When a neutral Se-on-B antisite in BPSe4 (I-4) (30-atom cell) is calculated with TM (remark: doubtful), the calculated largest spacing between adjacent energy levels near the Fermi level is 0.475 eV.
We ran DD-PBE0 on Ge_O (2-fold site) in β-MoZnO4 (6.25% Ge) and found that its calculated largest spacing between adjacent energy levels near the Fermi level is 1.888 eV, its calculated occupied-unoccupied gap is 1.888 eV and its M_tot per cell is 2 μ_B. In the lab, undoped MoZnO4 (wolframite, P2/c) shows a band gap of 3.22 eV.
We ran RS-DDH on a vanadium atom occupying a silicon lattice site in SiWO5 (C2/c, monoclinic) (1 in 4) (remark: doubtful: the moment doesn't fit the electron count, so bands are partly filled on this k-mesh) and found that its calculated largest spacing between adjacent energy levels near the Fermi level is 3.201 eV, its calculated occupied-unoccupied gap is 0.000 eV, its M_tot per cell is 0.500 μ_B and its maximum spin magnetic moment on a single atom is 0.148 μ_B.
When a neutral Cu-on-Sn antisite in CuSnBiSe3 (P21/m) (24-atom cell) is calculated with PBEsol, the calculated largest spacing between adjacent energy levels near the Fermi level is 0.321 eV and the calculated occupied-unoccupied gap is 0.000 eV.
We ran HSE06 on S substituting for Te (site 5 of 7) in Cd4Hg3Te7 (C2) (1 in 14) and found that its calculated largest spacing between adjacent energy levels near the Fermi level is 0.691 eV and its calculated occupied-unoccupied gap is 0.691 eV.
When GeI2 (R-3m, rhombohedral) is calculated with HSE06, the calculated largest spacing between adjacent energy levels near the Fermi level is 2.583 eV and the calculated occupied-unoccupied gap is 2.583 eV. Experiment gives GeI2 (P-3m1) a band gap of 2.59 eV (optical measurement).
We ran HSE06 on I_Te (site 1 of 3) in Cd5MgTe6 (P-4m2, tetragonal) (1 in 12) and found that its calculated largest spacing between adjacent energy levels near the Fermi level is 1.385 eV and its calculated occupied-unoccupied gap is 0.000 eV.
We ran DSH on Ga_B in In3BN4 (P63mc, hexagonal) (25% Ga) and found that its calculated largest spacing between adjacent energy levels near the Fermi level is 1.177 eV and its calculated occupied-unoccupied gap is 1.177 eV.
We ran r2SCAN on v_K^× in CoBaKH6 (F-43m, cubic) (36-atom cell) and found that its calculated largest spacing between adjacent energy levels near the Fermi level is 2.109 eV and its calculated occupied-unoccupied gap is 0.000 eV.
When Ge_B in chalcopyrite CuBSe2 (I-42d, tetragonal) (1 in 8) is calculated with PBEsol (remark: doubtful), the calculated largest spacing between adjacent energy levels near the Fermi level is 0.461 eV.
We ran optB86b-vdW on Hf_Zn in spinel Ga2ZnO4 (1 in 8) and found that its calculated largest spacing between adjacent energy levels near the Fermi level is 2.398 eV and its calculated occupied-unoccupied gap is 0.000 eV.
We ran PBEsol on Bi_Sb in rosiaite-type MnSb2O6 (25% Bi) (remark: doubtful: the moment doesn't fit the electron count, so bands are partly filled on this k-mesh) and found that its calculated largest spacing between adjacent energy levels near the Fermi level is 0.276 eV and its calculated occupied-unoccupied gap is 0.000 eV. As measured, MnSb2O6 (P321) has a band gap of 1.78 eV (nanostructure, photoacoustic spectroscopy).
When Hg3Zn12S3AsSe11 (Cm) is calculated with HSE06, the calculated largest spacing between adjacent energy levels near the Fermi level is 1.154 eV and the calculated occupied-unoccupied gap is 0.000 eV.
When Pt2Nd2O7 (Fd-3m, cubic) is calculated with TPSSh, the calculated largest spacing between adjacent energy levels near the Fermi level is 1.950 eV, the calculated occupied-unoccupied gap is 1.950 eV and the maximum spin magnetic moment on a single atom is 2.752 μ_B.
When P_S (site 3 of 3) in a sheet of Zr4S7Se (1 in 21) is calculated with PBEsol, the calculated largest spacing between adjacent energy levels near the Fermi level is 0.761 eV and the calculated occupied-unoccupied gap is 0.000 eV.
When CaSrNI (P63mc, hexagonal) is calculated with DD-RSH-CAM, the calculated largest spacing between adjacent energy levels near the Fermi level is 3.545 eV and the calculated occupied-unoccupied gap is 3.545 eV.